Computed values

A 2D sheet of AsP was studied in PBEsol+D3(BJ), where its conduction band minimum below the vacuum level equals 4.1 eV.
A thin (100)-oriented layer of Y3Sc7 (roughly 8 Å in thickness, corresponding to a {110} face of the cubic parent) was studied in LDA (VWN), where its electronic density of states near the Fermi level (within about 0.2 eV) equals 2.050 states/eV per atom.
Within HISS+SOC, the tetragonal Zn3SSe2(100) surface (I-4m2, no. 119) (3.9-Å-thick slab) (remark: doubtful: it includes the strain energy of another functional's geometry) is found to have a surface energy per unit area of 0.3 J m-2.
The point defect Na_Nb in hexagonal NbAu2 (P6/mmm, no. 191) (on 1 of 9 sublattice sites) was studied in DFT-HSE06 (remark: doubtful), where its substitutional energy equals 0.7 eV.
Within DFT-PBEsol, hexagonal lead sulphide (PbS) (P63/mmc, no. 194) is found to have an average volume per atom of 26 Å^3/atom. In experiments on PbS (Fm-3m), the volume is 26.15 Å³/atom (diffraction).
Ga substituting for Al in Cr2AlC (R-3m) (1 in 7) was studied in PBEsol+DMFT, where its largest long-lived d-shell local moment in the paramagnetic state equals 0.516 μ_B and its max. instantaneous d moment equals 1.971 μ_B.
The point defect P_O (next to 3 Zr) in monoclinic lead zirconium oxide (PbZrO3) (P21/c, no. 14) (on 1 of 24 sublattice sites) was studied in N12, where its M_tot per cell equals 1 μ_B and its highest spin magnetic moment among all atomic sites equals 0.230 μ_B.
monoclinic Cu2HgGeTe3S (Cm, no. 8) was studied in DFT-r2SCAN, where its calculated band gap Eg equals 0.0 eV.
orthorhombic CsRbLi4Sb2 (Pmm2, no. 25) was studied in DFT-r2SCAN, where its cell length a equals 4.804 Å, its lattice parameter b equals 7.470 Å and its lattice parameter c equals 6.905 Å.
Within HISS, SrB2MnO6 (R-3) is found to have a calculated largest Eg near the Fermi energy of 4.324 eV, a calculated E_LUMO − E_HOMO of 4.324 eV and a highest spin magnetic moment among all atomic sites of 2.811 μ_B.
Within PET-OMat-S (machine-learned potential), orthorhombic MgHg2S3 (Cmc21, no. 36) is found to have a bulk elastic modulus of 51 GPa.
Within PET-OMAD-S (machine-learned potential), tetragonal SrRhGa (P4/nmm, no. 129) is found to have an enthalpy of formation of -0.6 eV per atom.
The (100) surface of YZrAs (P4/nmm) (10.2 Å film) was studied in vdW-DF-cx, where its E_vac − EF equals 3.7 eV.
triclinic Ti5Mo (P-1, no. 2) was studied in DFT-r2SCAN, where its electronic density of states near the Fermi level (within about 0.4 eV) equals 1.185 states/eV per atom.
monoclinic Cs2TaVCl12 (P2/m, no. 10) was studied in MACE-MPA-0 (machine-learned potential), where its enthalpy of formation equals -1.6 eV per atom.
The point defect Mg_Ta (site 1 of 2) in 6R-tantalum disulphide (R3m, no. 160) (on 1 of 8 sublattice sites) was studied in r²SCAN+rVV10, where its electronic density of states near the Fermi level (within about 0.4 eV) equals 0.377 states/eV per atom.
The point defect In_Pb in orthorhombic BaPbHf2O6 (Amm2, no. 38) (on 1 of 4 sublattice sites) was studied in DFT-PBEsol, where its M_tot per cell equals 1 μ_B and its highest spin magnetic moment among all atomic sites equals 0.251 μ_B.
Within DFT-PBEsol, the (110) surface of ScTi4Ir5 (P4/mmm) (4.2 Å film) is found to have an E_vac − EF of 4.3 eV.
tetragonal IrPt8 (I4/mmm, no. 139) was studied in r²SCAN+SOC (remark: doubtful: it includes the strain energy of another functional's geometry), where its enthalpy of formation equals 0.0 eV per atom.
FrKScAgCl6 (F-43m) was studied in DFT-HSE06, where its calculated band gap Eg equals 5.0 eV.
Within SevenNet-0 (machine-learned potential), M'-type gadolinium orthotantalate is found to have an average volume per atom of 13 Å^3/atom. When it is measured, the volume is 12.61 Å³/atom (diffraction).
Within DFT-PBEsol, monoclinic CuInSiSe4 (C2, no. 5) is found to have a calculated band gap Eg of 1.0 eV.
Fe6Co4PtNi (P4mm) was studied in DFT-r2SCAN, where its cell length a equals 2.796 Å and its lattice parameter c equals 18.22 Å.
FeIr3 (Pm-3m) was studied in DFT-PBEsol (remark: doubtful), where its highest spin magnetic moment among all atomic sites equals 0.753 μ_B.
Within DFT-r2SCAN, the point defect Hg_As^{0} in rhombohedral Cs2K2HgAs2 (R-3m, no. 166) (28 atoms/cell) is found to have a M_tot per cell of 1 μ_B and a highest spin magnetic moment among all atomic sites of 0.068 μ_B.
monoclinic Hf2Zr2TaNb3Sn4 (C2, no. 5) was studied in optPBE-vdW (remark: doubtful: the cell and its end members may not have kept one structure), where its mixing energy relative to HfZrNb2Sn2 and HfZrTa2Sn2 in the I4mm structure equals 0.118 meV atom⁻¹.
the orthorhombic InGa2P2Sb(100) surface (Imm2, no. 44) (8.1-Å-thick slab) was studied in HSEsol, where its ionization potential (IP) equals 5.2 eV.
The point defect V_Ti^{0} in monoclinic TiNiSi4 (C2/m, no. 12) (36 atoms/cell) was studied in HISS, where its electronic density of states near the Fermi level (within about 0.4 eV) equals 0.239 states/eV per atom.
the hexagonal ZrTa2(10-10) surface (P63/mmc, no. 194) (9.6-Å-thick slab) was studied in EAM (force field), where its surface energy per unit area equals 1.7 J m-2.
Within SevenNet-0 (machine-learned potential), the trigonal Mg6Ir2Ag(0001) surface (P-3m1, no. 164) (8.5-Å-thick slab) is found to have a surface energy per unit area of 0.9 J m-2.
the tetragonal La8Zn(110) surface (I4/mmm, no. 139) (15.1-Å-thick slab) was studied in DFT-r2SCAN, where its surface energy per unit area equals 0.7 J m-2.
Within PET-OMAD-S (machine-learned potential), the tetragonal Pt4In(100) surface (I4/m, no. 87) (6.3-Å-thick slab) is found to have a surface energy per unit area of 1.6 J m-2.